compound & symmetry & case & measured & functional & result \\
\hline
orthorhombic ZrSr$_{11}$Ba$_{24}$O$_{36}$ & Pmmm & - & - & DFT (r2SCAN) & B$_{0}$ 80 GPa \\
Ba1 O5 Pd1 Pr2 & P4/mbm & - & - & DFT (r2SCAN) & formation energy per atom -2.8 eV/atom \\
monoclinic ordered CdGeAs$_{1.5}$P$_{0.5}$ & C2 & - & - & r2SCAN+rVV10 & modulus of rigidity 33 GPa; Young's modulus of elasticity 84 GPa \\
cubic Zr$_{2}$Y$_{2}$O$_{7}$ & Fd-3m & start: r²SCAN & - & G₀W₀@r2SCAN & G0W0-corrected r2SCAN minimum direct band gap 4.98 eV; lowest direct bandgap relative to the fundamental bandgap (one-shot GW from r2SCAN) 0.04 eV \\
LaGaTeO6 & P-31c & - & - & DFT (r2SCAN) & B$_{0}$ 146 GPa \\
rhombohedral SnSb$_{2}$Te$_{4}$ & R-3m & - & volume 31.94 Å³/atom (diffraction) & r2SCAN+rVV10 & volume per atom 33 Å3/atom \\
MgHf3Fe8 & R3m & - & - & DFT (PBEsol) & largest atom-resolved magnetic moment 1.72 μB; magnetisation μ$_{0M}$ 0.84 T; abs(P(E$_{F}$)) 24 %; lowest energy among non-FM spin configurations, referenced to FM 41 meV per magnetic atom \\
monoclinic PtPdGe$_{2}$ & P2$_{1}$/m & - & - & DFT (r2SCAN) & total magnetic moment per atom 0.0 μB per atom \\